| Formula | Symmetry | System | Functional | Remark | Result | observed |
|---|---|---|---|---|---|---|
| rhombohedral Sn5ZnSe6 | R3 | - | PBE | - | calculated minimum vertical band gap 0.869 eV | - |
| rhombohedral ordered Sn0.5Ge0.5Te | R-3m | - | PBE | doubtful: the gap is so narrow that the bands may be crossed or inverted | calculated bandgap energy 0.1 eV | - |
| tetragonal YFe2B2 | I4/mmm | (100) in-plane biaxial strain of -4.5% | LDA | - | net magnetic moment μ 0.3 μB per atom | - |
| Ta2W2CN | P2/m | +1.5% uniaxial strain along [100] | MACE-MPA-0 (machine-learned potential) | - | cell volume per atom 13 Å³ per atom | - |
| hexagonal tungsten dioxide (WO2) | P63/mmc | - | rVV10 | - | C33 67.36 GPa; C44 11.94 GPa; ν (Hill average) 0.270 | - |
| Se3Cl2 | P21/c | - | SevenNet-l3i5+D3(BJ) (machine-learned potential) | - | bulk modulus 14 GPa | - |
| rhombohedral double perovskite Ba2BiTaO6 | - | - | PBEsol | - | mass density 8.082 g cm⁻³; mean nearest-neighbour (NN) spacing 2.171 Å; lattice parameter a 6.084 Å; lattice constant c 14.62 Å; average distance from the Bi site to its 6 nearest neighbors 2.336 Å | - |
| orthorhombic ordered Mg0.4Zn0.6O | Imm2 | [100] axis strained uniaxially by -4.5% | PBEsol | - | d_max from O to its first coordination shell 1.975 Å; mean transverse normal strain 1.570 % | - |
| trigonal ZrSnTe4 | P-3m1 | - | LDA | - | average DOS within approximately ±0.2 eV of the Fermi level 0.360 states/eV per atom | - |
| trigonal silicon carbide (SiC) | P3m1 | - | HSE06 | - | calculated minimum vertical band gap 3.964 eV | SiC (cubic, F-43m): smallest direct gap 6.0 eV (300 K) |
| orthorhombic AlTaS4 | Cmmm | [100] axis strained uniaxially by +2% | revPBE | - | average DOS within approximately ±0.2 eV of the Fermi level 0.162 states/eV per atom | - |
| LaSc5Al2O12 | Cm | - | SevenNet-0 (machine-learned potential) | - | formation enthalpy -3.4 eV/atom | - |
| monoclinic HfZrCN | Cm | uniaxial strain ∥ [100]: +1.6%, transverse dimensions constant | PET-OMAD-S (machine-learned potential) | - | strain-induced change in total energy 3.881 meV per atom; longitudinal stress in uniaxial tension (+) or compression (−) 6.415 GPa | - |
| MoSeS | P-3m1 | - | rev-vdW-DF2 | - | CBM effective mass 0.64 m₀ | - |
| trigonal ScGe2SbSe5 | P3m1 | - | GLLB-SC | - | reciprocal of the direction-averaged inverse hole effective mass 0.775 m₀ | - |
| tetragonal aluminum niobate (AlNbO4) | I41/a | - | PBE | - | bulk modulus 204 GPa | - |
| trigonal CdHgZn2S4 | P3m1 | - | PW91 | - | formation enthalpy -0.6 eV/atom | - |
| monoclinic La8N4S3Se3 | Pm | - | PBEsol | - | reciprocal of the direction-averaged inverse hole effective mass 1.076 m₀ | - |
| platinum disulfide (PtS2) | - | isolated sheet | PET-MAD-S 1.6+D3(BJ) (machine-learned potential) | - | lowest q = 0 optical phonon frequency ν_opt (minus sign if imaginary) 283.7 cm-1 | - |
| BaPbZr2O6 | I-42m | - | LDA | - | reciprocal of the direction-averaged inverse hole effective mass 1.175 m₀ | - |
| hexagonal Y2AlP3 | P-6m2 | - | PBE | doubtful: it includes the strain energy of another functional's geometry | formation enthalpy -1.0 eV/atom | - |
| cubic Mo3Ni | Pm-3m | - | PBEsol | - | formation enthalpy 0.1 eV/atom | - |
| orthorhombic Zn3SSe2 | Cmc21 | -4.5% biaxial strain in (100), no Poisson relaxation | HSE06@PBE | - | calculated bandgap energy 3.1 eV | - |
| Al4S3Se3 | P2/m | +0.75% uniaxial strain along [100] | PBE+D3(BJ) | - | lattice parameter a 6.204 Å; cell length b 3.550 Å; lattice constant c 9.000 Å; mass density 3.695 g cm⁻³; mean nearest-neighbour (NN) spacing 2.403 Å; minimum first-shell coordination distance d_min of Se 2.435 Å | - |
| rhombohedral MgPt2In3 | R3m | - | PBEsol | - | average DOS within approximately ±0.2 eV of the Fermi level 0.442 states/eV per atom | - |
| Cr3S4 | - | sheet, on the lattice of Cr3Se4 | PBEsol | - | mean nearest-neighbour (NN) spacing 2.401 Å; distance between the outermost atomic planes 8.052 Å; S-site bond distance averaged over the first neighbor shell 2.475 Å | - |
| NiCuAl3 | P3m1 | +3.6% shear strain between [1-100] and [0001] | PBE | - | average DOS within approximately ±0.2 eV of the Fermi level 0.201 states/eV per atom; strain-induced change in total energy 4.675 meV per atom; τ_shear 2.954 GPa | - |
| TiPt4Te6Se4 | P3m1 | +2.4% biaxial strain in the (0001) plane | rev-vdW-DF2 | - | strain-induced change in total energy 11.61 meV per atom; mean in-plane stress (negative in compression) 3.199 GPa | - |
| rhombohedral LiFe6Si4 | R-3m | - | PBE | - | net magnetic moment μ 0.0 μB per atom | - |
| WMo3S8 | Cm | +1.5% uniaxial strain along [001] | PBE+D3(BJ) | - | lowest q = 0 optical phonon frequency ν_opt (minus sign if imaginary) 34.70 cm-1; ⟨ε_∞⟩ 12.88; static refractive index n(0) averaged over directions 3.588 | - |
| rhombohedral MgZnSn2O6 | R3 | (11-20) in-plane biaxial strain of +3% | rigid-ion Morse (force field) | - | strain-induced change in total energy 14.58 meV per atom; mean in-plane stress (negative in compression) 6.162 GPa | - |
| orthorhombic tin monosulfide (SnS) | Pnma | [001] axis strained uniaxially by +2% | SevenNet-l3i5 (machine-learned potential) | - | cell volume per atom 26 Å³ per atom | unstrained SnS (Pnma): volume 24.19 Å³/atom (diffraction) |